Simulation summary

crystal  space group  case  theory  remark  result  measured
NbHfSi2C4  Pm  superlattice, 2/2 stacking  PBEsol  -  energy of formation -0.01 eV per atom  -
WCo4Cu  F-43m  -  PBEsol  -  reflectance at 589 nm 65.09 %; refractive index at 589 nm 3.389; refractive index at 193 nm 1.187  -
Ga4Se3STe2  Cm  -  HSE06  -  density 4.684 g/cm³; mean distance to the nearest neighbour 2.414 Å; lattice constant a 12.79 Å; lattice constant b 7.285 Å; lattice constant c 7.300 Å; β of the conventional cell 123.2 °  -
TiSeS  Imma  superlattice, 1/1 stacking  r2SCAN  -  mean distance from Se to its 3 nearest neighbours 2.555 Å  -
Fe3TiHfAs2  R3m  superlattice, 1/1 stacking  PBEsol  -  energy of formation -0.60 eV per atom  -
UNi4Sn  F-43m  -  HSE06  -  density of states within about 0.4 eV of the Fermi level 1.013 states/eV per atom  -
GaAlN2  R3m  superlattice, 2/2 stacking  PET-MAD-S 1.6 (machine-learned potential)  -  shear modulus (Hill average) 121.0 GPa; Young's modulus (Hill average) 300.5 GPa; Poisson's ratio (Hill average) 0.241; Vickers hardness (empirical estimate) 18.28 GPa; longitudinal speed of sound in a polycrystal 8.649 km/s; transverse speed of sound in a polycrystal 5.051 km/s  -
GaNi4FeMnSi  P4mm  superlattice, 2/2 stacking  MACE-MPA-0 (machine-learned potential)  -  volume 11.7 Å³ per atom  -
Al2CuTi2  I4mm  -  MACE-MPA-0 (machine-learned potential)  -  shear modulus (Hill average) 69.38 GPa; Young's modulus (Hill average) 176.9 GPa; elastic constant C11 199.2 GPa; elastic constant C12 73.53 GPa; elastic constant C13 111.5 GPa; elastic constant C33 194.3 GPa  -
Ir5Co5W2  Pmma  superlattice, 2/2 stacking  PBEsol  -  energy of formation -0.07 eV per atom  -
NbTaMg2Ca2N6  C2  superlattice, 1/1 stacking  PBEsol  -  calculated band gap 1.25 eV  -
VGd2AsO8  Pmma  superlattice, 2/2 stacking  PET-OMat-S (machine-learned potential)  -  bulk modulus 116 GPa  -
Au2CuLa  Cmcm  -  r2SCAN  -  density of states within about 0.4 eV of the Fermi level 0.444 states/eV per atom  -
In4SeS  Amm2  -  HSE06  -  energy of formation -0.33 eV per atom  -
Au4AgSr  P-6m2  -  PET-MAD-S 1.6 (machine-learned potential)  -  elastic constant C44 25.29 GPa; highest zone-centre vibration of the computed cell 174.5 cm⁻¹; Poisson's ratio (Hill average) 0.365; longitudinal speed of sound in a polycrystal 3.154 km/s; transverse speed of sound in a polycrystal 1.453 km/s; elastic Debye temperature 175.4 K  -
Ir2Ru3Cu3  P-6m2  superlattice, 1/1 stacking  SCAN  -  density of states within about 0.4 eV of the Fermi level 1.152 states/eV per atom  -
InFe2  P-3m1  -  TASK  -  density of states within about 0.4 eV of the Fermi level 0.372 states/eV per atom; spin polarisation near the Fermi level -30.40 %; largest spin moment on one atom 2.778 μB  -
Ga3Al3Rh4Ir2  Pmmm  superlattice, 1/1 stacking  r2SCAN  -  volume 13.4 Å³ per atom  -
orthorhombic PdSi  -  -  MACE-MPA-0 (machine-learned potential)  -  volume 14.7 Å³ per atom  volume 14.65 Å³/atom (diffraction)
HgCdOTe  I212121  superlattice, 1/1 stacking  r2SCAN  -  calculated band gap 0.00 eV  -
Pb2MgCaP4  I-4  superlattice, 3/3 stacking  PBEsol  -  hole mass (harmonic mean over directions) 0.331 m_e  -
GaIn3TeSeS2  Pm  superlattice, 3/3 stacking  r2SCAN  doubtful: it includes the strain energy of another functional's geometry  energy of formation -0.57 eV per atom  -
ZrPdPtSi2  I-4m2  -  LDA  -  density of states within about 0.4 eV of the Fermi level 0.533 states/eV per atom  -
GaAl4Co4Ge  P-3m1  superlattice, 1/1 stacking  r2SCAN  -  energy of formation -0.33 eV per atom  -
HfSn2  Cmcm  -  rMS-RPBEl  -  density of states within about 0.4 eV of the Fermi level 0.383 states/eV per atom  -
RhCoCr4  Pmma  superlattice, 2/2 stacking  TM  doubtful: it includes the strain energy of another functional's geometry  energy of formation 0.17 eV per atom  -
GeInBiSe  P3m1  -  HSE06+D3  -  density 6.429 g/cm³; mean distance to the nearest neighbour 2.652 Å; lattice constant a 4.160 Å; lattice constant c 8.193 Å; mean distance from In to its 4 nearest neighbours 2.658 Å  -
cubic CaSiO3 perovskite  Pm-3m  -  AFQMC  -  volume 9.1 Å³ per atom  CaSiO3 (P-1): volume 13.23 Å³/atom (diffraction)
CuRuPdHf  P4/mmm  superlattice, 1/1 stacking  PET-OMAD-S (machine-learned potential)  -  shear modulus (Hill average) 86.12 GPa; Young's modulus (Hill average) 223.3 GPa; elastic constant C11 283.1 GPa; elastic constant C12 113.0 GPa; elastic constant C13 150.0 GPa; elastic constant C33 256.6 GPa  -
WMoBa2O8  I-4  superlattice, 1/1 stacking  r2SCAN  doubtful  mean electron mass 2.28 electron masses  -
TaSeS  P3m1  superlattice, 3/3 stacking  SCAN+rVV10  -  volume 20.8 Å³ per atom  -
Pt2SnZrS2Se6  Pm  superlattice, 1/1 stacking  r2SCAN+rVV10  -  mean electron mass 0.52 electron masses  -